* titanium platinum selenide Ti2Pt3Se10 (P-3m1, #164), (0001) biaxial strain, ε_∥ = +2.4%, ε_⊥ = 0: PBE+D3(BJ) energy difference ΔE with respect to the unstrained lattice 13.24 meV/atom, avg. in-plane stress (+ = tension) 4.181 GPa
* Ga6P5As (P-4m2, #115), -1% uniaxial strain parallel to [100]: PET-MAD-S 1.6 (machine-learned potential) V/N 20.5 Å³ per atom
* Sr2CaGa3Ge3H3 (R3): r2SCAN meta-GGA V/N 18.6 Å³ per atom
* SnSi2Ge3 (Imm2, #44), -0.5% uniaxial strain parallel to [001]: r2SCAN meta-GGA lattice parameter along the a axis 4.051 Å, unit-cell parameter b 12.15 Å, lattice parameter c 5.708 Å, mass density 4.642 g cm⁻³, mean NN distance 2.430 Å, smallest first-neighbour distance of tin 2.595 Å
* CdTi2SnO6 (R3): revPBE calculated E_gap 1.44 eV
* ilmenite-type NiMnO3 (R-3, #148), -0.8% (0001) biaxial strain: DFT (PBEsol) V/N 9.0 Å³ per atom
* cobalt nickel silicide CoNiSi (F-43m, #216): WC magnetic moment 0.40 μB/atom
* titanium vanadium silicide TiVSi2 (Pmm2, #25), -1.2% (010) biaxial strain: DFT (PBE) V/N 13.7 Å³ per atom
* GeSc2S4 (I-4m2): DFT (PBE) m_e* 0.49 m0
* cubic cesium antimonide (Fm-3m, #225), +0.8% (110) biaxial strain: PBE+D3(BJ) energy difference ΔE with respect to the unstrained lattice 0.489 meV/atom, avg. in-plane stress (+ = tension) 0.201 GPa
* P2MnFeO6 (R3m): r2SCAN meta-GGA magnetic moment 0.00 μB/atom
* rock-salt indium nitride, +1.5% (001) biaxial strain: DFT (PBEsol) (remark: without LO-TO splitting) highest phonon wavenumber at q = 0 (without LO–TO splitting) 329 1/cm; vs experimental value: InN (F-43m): highest zone-centre phonon = 457 cm⁻¹ (film, Raman scattering)
* TiCaB4C4 (P4/m, #83), (001) biaxial strain, ε_∥ = -3%, ε_⊥ = 0: vdW-DF density of states within about 0.2 eV of the Fermi energy 0.138 states/eV per atom
* ordered Hf0.5Zr0.5O2 (P-4m2, #115), at a pressure of 12 GPa: DFT (PBEsol) relative volume change -5.255 %
* HfCoB (P-62m): DFT (PBE) density of states within about 0.2 eV of the Fermi energy 0.339 states/eV per atom
* CuPt-ordered InP0.5As0.5, +1% [0001] uniaxial strain, lateral dimensions fixed: GFN1-xTB (tight binding) (remark: without LO-TO splitting) highest phonon wavenumber at q = 0 (without LO–TO splitting) 322 1/cm
* ordered Mg0.5Zn0.5O (P3m1, #156), +2% (0001) biaxial strain: DFT-LDA m_e* 0.24 m0
* rubidium hydroxide (RbOH) (Cmcm, #63): DFT-LDA m_e* 0.39 m0
* FeAu2Ni intermetallic (P4/mmm, #123), at the lattice parameters of FePt2Ni: DFT (PBE) mean NN distance 2.669 Å, average Au-site bond length (12 nearest neighbors) 2.690 Å
* ReWSe3Te (P3m1, #156): SCAN calculated E_gap 0.00 eV
* anatase titanium dioxide: DFT (PBE) calculated minimum direct band gap 2.429 eV; vs experimental value: smallest direct gap = 3.98 eV (anatase, experiment quoted from earlier work)
* ordered CdS0.5Se0.5 (Pmn21, #31): DFT (PBEsol) mass density 5.268 g cm⁻³, mean NN distance 2.551 Å, lattice parameter along the a axis 4.214 Å, unit-cell parameter b 7.314 Å, lattice parameter c 6.870 Å, average Cd-site bond length (4 nearest neighbors) 2.582 Å
* RbLaBi (I4/mmm): LAK calculated E_gap 0.00 eV
* ordered Cd0.25Mg0.75S0.75Te0.25 (P3m1, #156), +1% (0001) biaxial strain: DFT (PBEsol) V/N 25.7 Å³ per atom